DFT results

Formula; Space group; System; Method; Remark; Result; lab value
HfMoNiSi2; I-4m2; lattice parameters set to HfCoNiSi2 values; PET-OMat-S (machine-learned potential); -; lowest zone-center optical phonon frequency (negative if imaginary) 130.3 cm^-1; -
RbCdP; P4/nmm; -; PET-OMat-S+D3(BJ) (machine-learned potential); -; cell volume per atom 27 Å^3/atom; -
TaNbCuNi; P4mm; -; HISS+SOC; -; "density of states within about 0.2 eV of the Fermi energy 0.342 states/eV per atom; mean magnitude of the group velocity on the Fermi surface 4.517 10⁵ m/s"; -
AlB2N3; P-4m2; at 3 GPa; r2SCAN; -; cell volume per atom 7 Å^3/atom; -
Sc2HfN; Immm; -; RPA@r2SCAN; -; formation energy from the elements -0.9 eV/atom; -
Lu2Al2GaN5; R-3m; -; r2SCAN; -; "cell length a 3.115 Å; lattice constant c 37.58 Å; calculated density 8.574 g cm⁻³; average nearest-neighbor distance 2.161 Å; shortest center-to-vertex distance in the N coordination polyhedron 2.118 Å; maximum first-shell bond length around nitrogen 2.292 Å"; -
La4SnSe3; I4/mmm; +1.6% uniaxial strain parallel to [100]; SG4; -; cell volume per atom 29 Å^3/atom; -
Cd3Hg2Zn3S8; P3m1; -3% biaxial strain in the (0001) plane, other dimensions held; HSE06; -; lowest zone-center optical phonon frequency (negative if imaginary) 16.46 cm^-1; -
rutile SnO2; P4_2/mnm; -; HSE06; -; computed E_g 2.8 eV; band gap 3.7 eV (rutile)
RbZnP; P-6m2; -; r2SCAN; -; electron effective mass m* 0.18 mₑ; -
SnCSi3; Cm; -; r2SCAN; -; "average distance between Sn and its 4 nearest neighbours 2.489 Å; average distance between C and its 4 nearest neighbours 2.072 Å"; -
BeO; F-43m; biaxially strained by +1.5% in the (001) plane; HSE06+BSE; -; "ground-state direct-exciton binding energy 0.618 eV; photon energy of the first optically allowed exciton resonance 8.532 eV; refractive index at 589 nm including excitonic effects 1.827"; "unstrained BeO (bromellite (wurtzite type), P63mc): refractive index 1.719 (at 589 nm); unstrained BeO (wurtzite, P63mc): exciton binding energy 0.175 eV"
ordered Mg0.5Hg0.5ThN2; Pmm2; -; PBEsol; -; "arithmetic mean of the Voigt and Reuss shear moduli 49.34 GPa; E_VRH 127.4 GPa; ν_H 0.291; longitudinal wave velocity of the polycrystalline aggregate 4.145 km/s; shear sound speed (polycrystalline) 2.249 km/s; Debye temperature (elastic) 297.4 K"; -
9R Cu; -; -; GFN1-xTB (tight binding); -; cell volume per atom 14 Å^3/atom; Cu (Fm-3m): volume 11.79 Å³/atom (293 K, diffraction)
KLaO2; P63/mmc; -; HSE06; doubtful; electron effective mass m* 0.50 mₑ; -
Ba2P; I4_1/amd; -; LDA; -; density of states within about 0.2 eV of the Fermi energy 0.699 states/eV per atom; -
LaInC; P4/nmm; -; rMS-RPBEl; doubtful; density of states within about 0.2 eV of the Fermi energy 0.550 states/eV per atom; -
Y2Hf2O7; C2/m; -; DD-r2SCANH; -; computed minimum direct band gap 7.443 eV; -
KAgAsCl6; C2; -; PBEsol; -; cell volume per atom 29 Å^3/atom; -
ZnAsS3; C2/m; -; mBJ; -; computed minimum direct band gap 2.588 eV; -
ordered Cd0.4Zn0.6S0.6Se0.4; Imm2; biaxially strained by +2% in the (010) plane; r2SCAN; -; "cell length a 4.077 Å; b lattice parameter 3.952 Å; lattice constant c 29.28 Å; calculated density 4.752 g cm⁻³; average nearest-neighbor distance 2.442 Å; shortest center-to-vertex distance in the S coordination polyhedron 2.371 Å"; -
MgCd2S3; P-3m1; -; AM05; -; "lowest zone-center optical phonon frequency (negative if imaginary) 77.20 cm^-1; ⟨ε_∞⟩ 7.762; mean long-wavelength refractive index 2.786; birefringence n_∥ − n_⊥ relative to the optic axis -0.021"; -
Cs2CaH2F2; I4/mmm; -; LDA; doubtful: it includes the strain energy of another functional's geometry; formation energy from the elements -2.0 eV/atom; -
ordered GaSe0.75S0.25; P6_3mc; -; rVV10; -; formation energy from the elements -0.6 eV/atom; -